Formula & Space group & System & Functional & Remark & Result & measured \\
\hline
PrFe4P12 & Im-3, #204 & - & DFT (r2SCAN) & - & V/N 13.9 Å^3/atom & volume 14.03 Å³/atom (diffraction) \\
Sr2Bi2O5 & Pnma, #62 & on the r2SCAN structure & G₀W₀@r2SCAN, plus r2SCAN's shift by spin-orbit coupling & - & calculated band gap 3.93 eV & - \\
cotunnite-type calcium dihydride & Pnma, #62 & - & HSE06+D3 & - & ΔEf -0.70 eV per atom & formation enthalpy -181.5 kJ/mol (orthorhombic) \\
tetragonal thallium monoselenide & - & - & r2SCAN+rVV10 & - & V/N 28.3 Å^3/atom & volume 28.02 Å³/atom (diffraction) \\
Yb2Ni12P7 & P-6 & - & r2SCANh & - & lattice constant a 8.968 Å; c 3.614 Å & a = 9.051, c = 3.658 Å (diffraction) \\
Co2FeGa & Fm-3m & - & AM05 & - & lattice constant a 5.630 Å & a = 5.741 Å (polycrystal, 295 K, powder X-ray diffraction) \\
α-trimagnesium dibismuthide & - & - & AM05 & - & B0 39 GPa & bulk modulus 37 GPa (trigonal CaAl2Si2-type, 300 K, equation of state fit to powder XRD) \\
Fe3Si & Fm-3m & - & DFT (LDA) & - & V/N 10.2 Å^3/atom & volume 11.24 Å³/atom (diffraction) \\
dysprosium ferrite orthoferrite & - & - & RPBE & - & V/N 11.8 Å^3/atom & volume 11.31 Å³/atom (293 K, diffraction) \\
KAg11V4O16 & Pbca, #61 & - & LAK & - & lattice constant a 10.576 Å; lattice parameter b 17.164 Å; c 10.861 Å & - \\
BiVO2(SeO3)2 & P2_1/c, #14 & - & revPBE & it relaxed far from the starting structure & ΔEf -1.21 eV per atom & - \\
Ca2CuO3 & Immm & - & vdW-DF3-opt2 & - & ΔEf -2.40 eV per atom & - \\